When SnGe3Se4 (Pm) is calculated with r2SCAN+rVV10 (remark: without LO-TO splitting), the top optical phonon is 228 cm⁻¹. We ran HSE06 on orthorhombic PdSi (-1.2% biaxial strain in the (100) plane) (remark: without LO-TO splitting) and found that its top optical phonon is 396 cm⁻¹. When NiAlGe (F-43m) is calculated with AM05 (remark: without LO-TO splitting), the top optical phonon is 302 cm⁻¹. We ran HISS on anti-CdI2-type Ti2O (P-3m1) (+1% uniaxial strain along [1-100]) (remark: without LO-TO splitting) and found that its top optical phonon is 511 cm⁻¹. We ran PBEsol on Sn4PbSi3 (R3m) (on the lattice of Sn4GeSi3) (remark: without LO-TO splitting) and found that its top optical phonon is 458 cm⁻¹. When Ra2LaPO6 (Fm-3m) is calculated with SOGGA (remark: without LO-TO splitting), the top optical phonon is 733 cm⁻¹. When Cu4Sn (#87) (+1.6% biaxial strain in the (001) plane, other dimensions held) is calculated with r2SCAN (remark: without LO-TO splitting), the top optical phonon is 186 cm⁻¹. When CuMnPd2 (#225) is calculated with HSE06 (remark: without LO-TO splitting), the top optical phonon is 213 cm⁻¹. We ran SevenNet-l3i5+D3(BJ) (machine-learned potential) on CdGa2SnO6 (P-3m1) (remark: without LO-TO splitting) and found that its top optical phonon is 730 cm⁻¹. When Hf2PtS8Zr (#12) is calculated with MACE-MPA-0 (machine-learned potential) (remark: without LO-TO splitting), the top optical phonon is 317 cm⁻¹. We ran PBEsol on zincblende BP (#216) (-2% uniaxial strain along [110]) (remark: without LO-TO splitting) and found that its top optical phonon is 832 cm⁻¹. In the lab, unstrained BP (zinc blende, F-43m) shows a highest zone-centre phonon of 794 cm⁻¹ (300 K, Raman scattering). When Al3VZr2 (#166) (-1.2% uniaxial strain along [0001]) is calculated with PET-OMat-S (machine-learned potential) (remark: without LO-TO splitting), the top optical phonon is 443 cm⁻¹. We ran PBEsol on ZrGaZn2 (I4/mmm) (on the lattice of ZrGaAl2) (remark: without LO-TO splitting) and found that its top optical phonon is 235 cm⁻¹. We ran r2SCAN on wolframite-type NiO4W (-1% biaxial strain in the (001) plane) (remark: not the ground state; without LO-TO splitting) and found that its top optical phonon is 883 cm⁻¹. In the lab, unstrained NiO4W (wolframite, monoclinic, P2/c) shows a highest zone-centre phonon of 891 cm⁻¹ (powder, Raman). We ran MACE-MPA-0 (machine-learned potential) on HfPd3Zn2 (#123) (remark: without LO-TO splitting) and found that its top optical phonon is 182 cm⁻¹. We ran MACE-MPA-0 (machine-learned potential) on Ba2Bi3 (#71) (+1% biaxial strain in the (001) plane) (remark: without LO-TO splitting) and found that its top optical phonon is 93 cm⁻¹. When AuBaSn (#194) (+0.75% biaxial strain in the (11-20) plane) is calculated with PBEsol (remark: without LO-TO splitting), the top optical phonon is 155 cm⁻¹. We ran vdW-DF on Pb3S4Sn (#123) (remark: without LO-TO splitting) and found that its top optical phonon is 210 cm⁻¹. When MnSbTi (#129) is calculated with SevenNet-l3i5 (machine-learned potential) (remark: without LO-TO splitting), the top optical phonon is 234 cm⁻¹. We ran HSE06 on In3Mg2 (#166) (remark: without LO-TO splitting) and found that its top optical phonon is 226 cm⁻¹. We ran MACE-MPA-0 (machine-learned potential) on AgAu2Sn (#123) (remark: without LO-TO splitting) and found that its top optical phonon is 141 cm⁻¹. We ran r2SCAN on NbAuLi (Cmme) (at 9 GPa) (remark: without LO-TO splitting) and found that its top optical phonon is 481 cm⁻¹. When PdTe5 (P2/m) (+5.4% shear strain between [100] and [010]) is calculated with r2SCAN (remark: without LO-TO splitting), the top optical phonon is 176 cm⁻¹. We ran PBEsol on CaSeTeY (#160) (remark: without LO-TO splitting) and found that its top optical phonon is 202 cm⁻¹.